First-principles data

Experiment gives Gd4GaSbS9 (Aea2) a band gap of 2.41 eV (orthorhombic). HSE06, corrected for spin-orbit coupling gives orthorhombic Gd4GaSbS9 [Aea2, no. 41] a calculated band gap of 3.09 eV. Experiment gives BeTe (F-43m) a band gap of 2.8 eV (indirect). LC-ωPBE gives cubic beryllium telluride [F-43m, no. 216] (based on the r2SCAN crystal structure) a calculated band gap of 6.90 eV. DFT-PBE predicts that NaBO2 [R-3c] has a calculated band gap of 4.10 eV. Experimentally, Sr2Si5N8 (Pmn21) has an optical gap of 4.4 eV (approximate, reflection spectrum). optB88-vdW gives orthorhombic Sr2Si5N8 [Pmn2_1, no. 31] a calculated band gap of 3.20 eV. HSEsol gives rock salt lanthanum mononitride [Fm-3m, no. 225] a calculated band gap of 0.54 eV. As measured, VOCl (Pmmn) has a band gap of 2.0 eV (orthorhombic layered oxyhalide (FeOCl type), optical absorption). rev-vdW-DF2 predicts that VOCl [Pmmn] has a calculated band gap of 0.00 eV. r2SCANh predicts that orthorhombic disodium ditungstate [Cmce, no. 64] has a calculated band gap of 5.26 eV. As measured, CaMgSi (Pnma) has a band gap of 0.26 eV (photoemission). PBE0 predicts that orthorhombic calcium magnesium silicide [Pnma, no. 62] has a calculated band gap of 0.87 eV.